DFT results

r2SCAN and HSE06 gives CuZn2WO6 (space group P1) a static dielectric constant of 28.9.
r²SCAN gives YScTeO6 (space group P-31c) a static dielectric constant of 13.7.
r2SCAN and r2SCAN+rVV10 gives SrIn₂P₂ (space group P6₃/mmc, hexagonal) a static dielectric constant of 15.7.
r²SCAN gives NaGaCr₂O₈ (space group C2/m, monoclinic) a static dielectric constant of 8.0.
r²SCAN predicts that Ca₄P₆N₁₂S (space group I4̄3m, cubic) has a static dielectric constant of 10.9.
Experimentally, GeO2 (P42/mnm) has a static permittivity of 14.5 (single crystal, in the basal plane, infrared reflectance). r²SCAN predicts that alpha-PbO2-type germanium dioxide has a static dielectric constant of 13.0.
In experiments on MnTe (P63/mmc), the static permittivity is 19.3 (hexagonal, single crystal, 300 K, unpolarised light, Kramers-Kronig of IR reflectance). PBEsol+U predicts that hexagonal manganese telluride has a static dielectric constant of 23.2.
r2SCAN and r2SCAN+rVV10 gives Ag₂CdSiSe₃S (space group Cm, monoclinic) a static dielectric constant of 9.9.
r2SCAN+U+rVV10 and HSE06 predicts that CoMnO₄ (space group Pmc2₁, orthorhombic) has a static dielectric constant of 13.1.
r²SCAN predicts that CdCrO4 (space group Cmcm) has a static dielectric constant of 8.1.
r2SCAN and r2SCAN+rVV10 predicts that thallium bismuth sulfide (space group R3̄m, rhombohedral) has a static dielectric constant of 85.1.
r2SCAN and r2SCAN+rVV10 predicts that TlIn5S6 (space group P21/m) has a static dielectric constant of 20.2.
r2SCAN+U+rVV10 and HSE06 predicts that rhombohedral chromium(III) chloride has a static dielectric constant of 5.0.
r2SCAN and r2SCAN+rVV10 predicts that Mg₂Ga₂Se₃S₂ (space group P3̄m1, trigonal) has a static dielectric constant of 10.2.
r2SCAN and r2SCAN+rVV10 gives Ba₆TeS₅ (space group C2/m, monoclinic) a static dielectric constant of 13.3.
r²SCAN predicts that CaBi₂HfO₆ (space group R3, rhombohedral) has a static dielectric constant of 32.3.
r2SCAN+U and HSE06 gives Ca₂Mo₃O₈ (space group P6₃mc, hexagonal) a static dielectric constant of 14.1.
r2SCAN+U and HSE06 predicts that Be3Mn4Si3O12Se (space group P-43n) has a static dielectric constant of 6.8.
r2SCAN and r2SCAN+rVV10 predicts that barium ditelluride (space group I4/mcm, tetragonal) has a static dielectric constant of 11.0.
r2SCAN and r2SCAN+rVV10 predicts that CdGaSbTe (space group R3m, rhombohedral) has a static dielectric constant of 14.5.
r2SCAN and r2SCAN+rVV10 gives BaSrZnP₂ (space group Cmc2₁, orthorhombic) a static dielectric constant of 17.3.
r²SCAN gives SrNb₂O₄ (space group Pbcm, orthorhombic) a static dielectric constant of 11.7.
r²SCAN predicts that Nb₂FePtSn₂ (space group I4̄2d, tetragonal) has a static dielectric constant of 37.8.
r²SCAN predicts that scandium tellurate (space group P321, trigonal) has a static dielectric constant of 14.6.
r2SCAN+U and HSE06 predicts that orthorhombic chromium molybdate has a static dielectric constant of 6.8.
r2SCAN and r2SCAN+rVV10 gives HgC4N3H5Cl2 (space group P21/m) a static dielectric constant of 7.0.
r²SCAN gives CsKNa₂Li₁₂Si₄O₁₆ (space group I4/m, tetragonal) a static dielectric constant of 9.7.
r2SCAN+rVV10 and HSE06 predicts that Mn₂PtS₆ (space group C2/m, monoclinic) has a static dielectric constant of 16.5.
r²SCAN gives Cu₃TaSe₃S (space group R3m, rhombohedral) a static dielectric constant of 6.7.
r²SCAN predicts that ordered Sc₀.₁₂₅Al₀.₈₇₅N (space group Cm, monoclinic) has a static dielectric constant of 8.9.
r2SCAN and r2SCAN+rVV10 predicts that ordered SiSe₁.₅S₀.₅ (space group Cm, monoclinic) has a static dielectric constant of 5.8.
r²SCAN predicts that quartz-type BAsO4 (space group P3121) has a static dielectric constant of 6.6.